Simulation summary

HSE06 run on NaCdBr3 [R3c] finished: computed least direct gap = 3.39 eV
HSE06 run on CdInGaTe4 [I-4, no. 82] finished: computed least direct gap = 1.32 eV
HSE06 run on 2H-WSe2 finished: computed least direct gap = 1.97 eV [measured: smallest direct gap = 1.71 eV (2H, 77 K, A exciton transition energy, exciton binding not added)]
HSE06 run on InGa2AlSb4 [Pmn21] finished: computed least direct gap = 0.74 eV
HSE06 run on PtHf2N2I4 [C2/m, no. 12] finished: computed least direct gap = 1.74 eV
HSE06 run on MgZn(SeO3)2 [P21/c, no. 14] finished: computed least direct gap = 5.61 eV
HSE06 run on PbZn(BO3)I [P3] finished: computed least direct gap = 4.79 eV
HSE06 run on Li4WO5 [I4/m, no. 87] finished: computed least direct gap = 4.31 eV, density = 5.48 g/cm³ [measured: Li4WO5 (P-1): band gap = 4.12 eV (powder, UV-Vis diffuse reflectance)]
HSE06 run on Ba2Si [Pnma, no. 62] finished: computed least direct gap = 0.28 eV
HSE06 run on CdHfF6 [Fm-3m, no. 225] finished: computed least direct gap = 8.35 eV, density = 4.43 g/cm³
HSE06 run on Sr3SiO [R-3c, no. 167] finished: computed least direct gap = 0.63 eV, density = 4.00 g/cm³, energy above competing phases = -12 meV/atom [measured: Sr3SiO (Pnma): band gap = 0.84 eV (powder, diffuse reflectance)]
HSE06 run on TlI-type SnS finished: computed least direct gap = 1.11 eV [measured: SnS (orthorhombic, Pnma): smallest direct gap = 1.3 eV (bulk)]
HSE06 run on Cs3Nb2Br9 [P63/mmc] finished: computed least direct gap = 1.19 eV
HSE06 run on MgGa2Te2Se2 [P1, no. 1] finished: computed least direct gap = 2.49 eV
HSE06 run on SrZnSn2O6 [P-31m, no. 162] finished: computed least direct gap = 4.26 eV, density = 5.48 g/cm³, energy above competing phases = 57 meV/atom
r2SCAN run on YbMg(CO3)2 [R-3, no. 148] finished: computed least direct gap = 0.82 eV